DFT results

r2SCAN predicts that WRu<sub>3</sub> intermetallic in Imm2, No. 44 has a mean atomic volume of 14.1 Å³/atom.

r2SCAN predicts that body-centered cubic Nb (under uniaxial strain of -3% in the [001] direction) has a mean atomic volume of 17.9 Å³/atom. Measurements on unstrained Nb (Im-3m) find a volume of 18.07 Å³/atom (diffraction).

rev-vdW-DF2 gives Ga<sub>2</sub>S<sub>2</sub>Te in R-3m, No. 166 (-3% isotropic strain within the (0001) plane) a mean atomic volume of 21.0 Å³/atom.

r2SCAN+D3(BJ) predicts that S in P3<sub>2</sub>21, No. 154 (under uniaxial strain of +1.5% in the [0001] direction) has a mean atomic volume of 24.0 Å³/atom. Experimentally, unstrained S (Fddd) has a volume of 25.52 Å³/atom (diffraction).

r2SCAN gives V<sub>4</sub>Ni intermetallic in Fmmm, No. 69 a mean atomic volume of 12.6 Å³/atom.

r2SCAN+rVV10 predicts that NiRuAl<sub>3</sub> intermetallic in Cmmm, No. 65 has a mean atomic volume of 13.0 Å³/atom.

PBEsol predicts that barium indium phosphide (Ba<sub>2</sub>InP<sub>2</sub>) in Cmc2<sub>1</sub>, No. 36 (+0.5% isotropic strain within the (001) plane) has a mean atomic volume of 30.9 Å³/atom.

PET-MAD-S 1.6 (machine-learned potential) predicts that WPS<sub>5</sub> in C2/c, No. 15 has a mean atomic volume of 21.5 Å³/atom.

r2SCAN+D3(BJ) gives C<sub>10</sub>H<sub>5</sub>ClS<sub>3</sub> in P-1, No. 2 a mean atomic volume of 13.2 Å³/atom.

PBEsol gives strontium titanium niobium oxide (Sr<sub>2</sub>TiNbO<sub>6</sub>) in I4/m, No. 87 a mean atomic volume of 12.4 Å³/atom.

SevenNet-l3i5 (machine-learned potential) predicts that MnCo<sub>8</sub> intermetallic in I4/mmm, No. 139 has a mean atomic volume of 10.9 Å³/atom.

r2SCAN gives VTi2Si3C6 in P3m1 (+2% uniaxial strain along [11-20]) a mean atomic volume of 11.6 Å³/atom.

PBEsol predicts that FeCo<sub>4</sub>Ni<sub>2</sub> intermetallic in R3m, No. 160 has a mean atomic volume of 10.5 Å³/atom.

CHGNet 0.3.0 (machine-learned potential) gives Bi<sub>2</sub>SbS<sub>2</sub> in C2/m, No. 12 (+1.5% isotropic strain within the (001) plane) a mean atomic volume of 29.7 Å³/atom.

r2SCAN predicts that lanthanum indium calcium telluride (LaInCaTe<sub>3</sub>) in Cmcm, No. 63 has a mean atomic volume of 39.2 Å³/atom.

r2SCAN gives palladium cadmium gallium arsenide (Pd<sub>10</sub>CdGaAs<sub>2</sub>) in Pmmm, No. 47 (-0.5% isotropic strain within the (100) plane) a mean atomic volume of 15.8 Å³/atom.

optPBE-vdW gives strontium lead chloride (SrPbCl<sub>6</sub>) in R-3, No. 148 a mean atomic volume of 30.2 Å³/atom.

PBEsol+D3(BJ) gives BiBaSbO<sub>6</sub> in P312, No. 149 a mean atomic volume of 16.6 Å³/atom.

BEEF-vdW gives SiTe<sub>2</sub> in Pa-3, No. 205 a mean atomic volume of 27.3 Å³/atom.

PBEsol predicts that MnCuCo₄Sn₂ in P4/mmm, no. 123 (+1.5% biaxial strain parallel to (001)) has a mean atomic volume of 12.8 Å³/atom.

PBEsol gives manganese gallium germanide (MnGaGe) in P4/nmm, No. 129 (spin-unpolarized) a mean atomic volume of 14.5 Å³/atom.

HSE06 predicts that PtAgSn6 in R-3 has a mean atomic volume of 25.1 Å³/atom.

PBEsol predicts that PdSi2 in C2/m has a mean atomic volume of 15.4 Å³/atom.

PBEsol predicts that palladium platinum nickel germanide (PdPt<sub>2</sub>NiGe<sub>2</sub>) in P3m1, No. 156 (under uniaxial strain of -1.5% in the [1-100] direction) has a mean atomic volume of 14.7 Å³/atom.

HSE06+D3 predicts that C<sub>8</sub>H<sub>10</sub>N<sub>14</sub>O<sub>4</sub> in P-1, No. 2 (+2% isotropic strain within the (001) plane) has a mean atomic volume of 10.2 Å³/atom. When unstrained C8H10N14O4 (P-1) is measured, the volume is 9.96 Å³/atom (150 K, diffraction).

PET-OMat-S (machine-learned potential) predicts that In7GaAs4P4 in Pm has a mean atomic volume of 27.3 Å³/atom.

MACE-MPA-0 (machine-learned potential) gives manganese platinum oxide (MnPt<sub>3</sub>O<sub>6</sub>) in Cmmm, No. 65 (remark: not the ground state) a mean atomic volume of 11.8 Å³/atom.

r2SCAN gives AuIn<sub>2</sub>SnBi intermetallic in P3m1, No. 156 (+3% isotropic strain within the (0001) plane) a mean atomic volume of 28.1 Å³/atom.

PBEsol gives ordered CuIn<sub>0.5</sub>Al<sub>0.5</sub>S<sub>1.5</sub>Te<sub>0.25</sub>Se<sub>0.25</sub> in P1, No. 1 (under an applied pressure of 0.5 GPa) a mean atomic volume of 20.6 Å³/atom.

EAM (force field) gives Co<sub>5</sub>Al<sub>3</sub> intermetallic in P3m1, No. 156 (remark: doubtful: it relaxed to a cell whose proportions differ from the given one's by over 8%) a mean atomic volume of 12.9 Å³/atom.

r2SCAN predicts that ordered Cd<sub>0.4</sub>Hg<sub>0.4</sub>Zn<sub>0.2</sub>Se<sub>0.6</sub>S<sub>0.4</sub> in Cm, No. 8 (-1% isotropic strain within the (100) plane) has a mean atomic volume of 26.1 Å³/atom.

PBEsol predicts that chromium ruthenium phosphide (CrRuP) in Pnma, No. 62 (under an applied pressure of 5 GPa) has a mean atomic volume of 12.4 Å³/atom.